DFT results

Calculations on Sn2GeSi (Pmm2) with AM05 yield a bulk elastic modulus of 54 GPa.
With optB88-vdW, we obtain for B1 indium mononitride (+1.5% uniaxial strain parallel to [110]) a lowest ω_opt(Γ) (< 0 if imaginary) of 233.8 cm-1.
Calculations on Pb5C4Ge (I-4m2) with PET-MAD-S 1.6 (machine-learned potential) yield a bulk elastic modulus of 68 GPa.
Calculations on Cu4Ti3 (I4/mmm) ((001)-plane biaxial strain: -2%) with EAM (force field) (remark: doubtful: it relaxed to a cell whose proportions differ from the given one's by over 8%; without LO-TO splitting) yield a highest phonon wavenumber at q = 0 (without LO–TO splitting) of 279 cm-1.
Calculations on SnHfS2Te2 (P3m1) with DFT (LDA) yield a volume of 24.8 Å³ per atom.
Calculations on CdAlZn4Ti6 (C2/m) with PET-OMat-S (machine-learned potential) yield a VRH shear modulus G of 44.28 GPa, a VRH-averaged elastic modulus E of 116.2 GPa, a largest normal-mode wavenumber at the simulation cell's Brillouin-zone center of 314.7 cm-1, an energy relative to the composition-weighted average of Ti3Zn2Cd and Ti3Zn2Al in their Cmmm forms of 2.867 meV atom⁻¹, a Poisson's ratio (Voigt–Reuss–Hill average) of 0.313 and a vL (polycrystal) of 5.258 km s⁻¹.
With optB88-vdW, we obtain for HfZr2Cu (P4/mmm) a near-Fermi-level density of states (DOS, window half-width ≈ 0.2 eV) of 0.807 states/eV per atom and a mean Fermi speed of 2.928 10⁵ m/s.
With DFT-PBEsol, we obtain for SnPb4Te5 (R-3m) a lowest ω_opt(Γ) (< 0 if imaginary) of 32.90 cm-1.
Calculations on PdPtY2 (Fm-3m) with PET-MAD-S 1.6 (machine-learned potential) yield a lowest ω_opt(Γ) (< 0 if imaginary) of 69.41 cm-1.
Calculations on BeSrPH (P3m1) with MACE-MPA-0 (machine-learned potential) yield a ΔHf of -0.75 eV per atom.
With DFT (LDA), we obtain for CuNa4KO2Se (P4/mmm) a theoretical band gap of 1.63 eV.
Calculations on TbNaO2 (I41/amd) with HISS yield a largest single-site spin moment (m_max) of 5.908 μ_B.
Calculations on Cd2Sc3InO8 (R-3m) with DFT-PBEsol yield a bulk elastic modulus of 149 GPa.
Calculations on AgCuTl2Se4 (I-42m) with PET-OMat-S (machine-learned potential) yield a ΔHf of -0.22 eV per atom.
Calculations on AgNb8 (I4/mmm) with DFT (r2SCAN) yield a lattice parameter a of 9.770 Å, a c-axis lattice parameter of 3.392 Å, a ρ_calc of 8.728 g/cm3, an average distance from each atom to its closest neighbor of 2.831 Å, a shortest Ag–neighbor distance in the first coordination shell of 2.894 Å and a d_max from Ag to its first coordination shell of 3.392 Å.
Calculations on AlScNAs (R3m) (keeping the GaAlNAs lattice) with BEEF-vdW yield a near-Fermi-level density of states (DOS, window half-width ≈ 0.2 eV) of 0.121 states/eV per atom.
Calculations on MgZn3S3Se (P3m1) with DD-RSH-CAM yield a theoretical Eg^dir of 3.537 eV.
Calculations on TaVSi (P4/nmm) with DFT (r2SCAN) yield a ρ_calc of 9.312 g/cm3, an average distance from each atom to its closest neighbor of 2.493 Å, a lattice parameter a of 3.680 Å, a c-axis lattice parameter of 6.848 Å and an avg. NN distance at the V site (5 neighbors) of 2.601 Å.
With SevenNet-l3i5+D3(BJ) (machine-learned potential), we obtain for CsSbO2 (C2/c) (remark: doubtful: it relaxed to a cell whose proportions differ from the given one's by over 8%) a volume of 23.7 Å³ per atom.
Calculations on PdTa (P4/nmm) ((001)-plane biaxial strain: -1.5%) with DFT (r2SCAN) yield a lattice parameter a of 3.238 Å, a c-axis lattice parameter of 6.182 Å, a ρ_calc of 14.72 g/cm3, an average distance from each atom to its closest neighbor of 2.678 Å, a shortest Pd–neighbor distance in the first coordination shell of 2.678 Å and a d_max from Pd to its first coordination shell of 3.238 Å.
With DFT-PBEsol, we obtain for reidite (ZrSiO4) (I41/a) (remark: without LO-TO splitting) a highest phonon wavenumber at q = 0 (without LO–TO splitting) of 869 cm-1. Experimentally, it has a highest zone-centre phonon of 887 cm⁻¹ (298 K, Raman).
With WC, we obtain for InGaAl2N4 (R-3m) a theoretical band gap of 1.97 eV.
Calculations on Cs2KRbCa4Sb4 (I4mm) with DFT (LDA) yield a vL (polycrystal) of 3.011 km s⁻¹, a S-wave velocity of the polycrystalline material of 1.572 km s⁻¹ and a Debye temperature (elastic) of 155.2 K.
Calculations on Sr3Fe2O5 (Immm) with DFT-PBEsol yield a theoretical band gap of 0.00 eV.
With DFT (r2SCAN), we obtain for Cs2TlInO4 (P2/m) a theoretical band gap of 1.73 eV.
Calculations on AlInBeS4 (I-4) with MACE-MPA-0 (machine-learned potential) yield a bulk elastic modulus of 52 GPa.
With HSE06+D3(BJ), we obtain for SbN9 (R-3) a lowest ω_opt(Γ) (< 0 if imaginary) of 62.56 cm-1.
Calculations on Ta6GeSi2 (P-62m) with PET-OMat-S (machine-learned potential) yield a lowest ω_opt(Γ) (< 0 if imaginary) of -44.25 cm-1.
Calculations on CoRuY4 (I422) with DFT (LDA) yield a near-Fermi-level density of states (DOS, window half-width ≈ 0.4 eV) of 1.036 states/eV per atom.
Calculations on Li2BaO2 (P-3m1) with DFT-PBEsol (remark: doubtful: two programs disagree under PBEsol) yield a Poisson's ratio (Voigt–Reuss–Hill average) of 0.344, a S-wave velocity of the polycrystalline material of 2.326 km s⁻¹ and a Debye temperature (elastic) of 325.6 K.
With DFT-PBEsol, we obtain for SrMgCuSi2 (I-4m2) a C33 of 141.5 GPa, a C44 of 59.52 GPa, an orientationally averaged unscreened plasma frequency of 4.315 eV, a basal-plane Drude plasma energy ħω_p of 4.517 eV, a c-axis Drude plasma frequency of 3.881 eV and a ρ0λ averaged over transport directions of 20.39 10⁻¹⁶ Ω m².
Calculations on ottemannite ditin trisulfide ((001)-plane biaxial strain: -1.5%) with r2SCAN+rVV10 yield a lattice parameter a of 8.837 Å, a b lattice parameter of 3.703 Å, a c-axis lattice parameter of 14.33 Å, a ρ_calc of 4.726 g/cm3, an average distance from each atom to its closest neighbor of 2.559 Å and a shortest Sn–neighbor distance in the first coordination shell of 2.515 Å. In experiments on Sn2S3 (Pnma), a = 8.878, b = 3.751, c = 14.02 Å (diffraction, on the paper's own axes). In experiments on unstrained Sn2S3 (ottemannite, Pnma), the density is 4.87 g/cm³ (synthetic).